Crystal & Symmetry & System & Theory & Remark & Result & observed \\
\hline
Ge1 In4 S1 Sb2 & #121 & - & r²SCAN & - & frequency of the lowest Γ-point optical mode (negative values denote imaginary frequencies) 43.91 cm⁻¹ & - \\
ordered Hf0.5Zr0.25Ti0.25N & #65 & - & HSE & - & calculated electronic band gap 0.0 eV & - \\
MgCd5 & P-62m & - & HSE & - & volume per atom 22 A^3/atom & - \\
LuAuGe & P63mc & - & r²SCAN & - & volume per atom 20 A^3/atom & volume 19.68 Å³/atom (diffraction) \\
K1 S1 Se2 Sn1 & #2 & - & r²SCAN & - & enthalpy of formation -0.8 eV per atom & - \\
Ge1 Rh2 Sb1 & #26 & - & PET-OMAD-S (machine-learned potential) & - & Voigt–Reuss–Hill shear modulus 59.48 GPa; polycrystalline Young's modulus (Hill) 157.5 GPa; Hill-averaged Poisson ratio 0.324; vL (polycrystal) 4.795 km s⁻¹; transverse acoustic velocity vT in polycrystalline form 2.445 km s⁻¹; θD^el 319.1 K & - \\
C3 Mg2 N6 Zn1 & #12 & at p = 16 GPa & BEEF-vdW & - & calculated electronic band gap 3.2 eV & - \\
ordered Mg0.25Zn0.75Se0.75Te0.25 & #156 & (11-20) plane strained biaxially by +1% & HSE & - & strain component in the direction normal to (11-20) -0.793 % & - \\
Al2 Cu3 Ni1 & #164 & - & r²SCAN & - & volume per atom 12 A^3/atom & - \\
La1 Mn1 Pb1 & #129 & - & SevenNet-0 (machine-learned potential) & not the ground state & volume per atom 27 A^3/atom & - \\
Rb6Cl2IBr3 & C2 & - & rev-vdW-DF2 & - & electron band mass 0.38 mₑ & - \\
Bi1 Ge2 Sc1 Se5 & #156 & - & DFT-LDA & - & DOS within ~0.2 eV of EF 0.257 states/eV per atom & - \\
Ag1 Al2 Cu1 & #8 & - & EAM (force field) & doubtful: it relaxed to a cell whose proportions differ from the given one's by over 8% & frequency of the lowest Γ-point optical mode (negative values denote imaginary frequencies) 93.67 cm⁻¹ & - \\
ordered In0.5Al0.5Te & #12 & - & SevenNet-0 (machine-learned potential) & - & volume per atom 29 A^3/atom & - \\
FeAu3 & I4/mmm & - & OFR2 & doubtful: it includes the strain energy of another functional's geometry & enthalpy of formation 0.1 eV per atom & - \\
F8 Si1 Sr2 & #12 & under uniaxial strain of +2% in the [001] direction & r²SCAN & - & energy relative to the unstrained structure 1.950 meV per atom; stress along the uniaxial loading direction (positive for tension) 2.177 GPa & - \\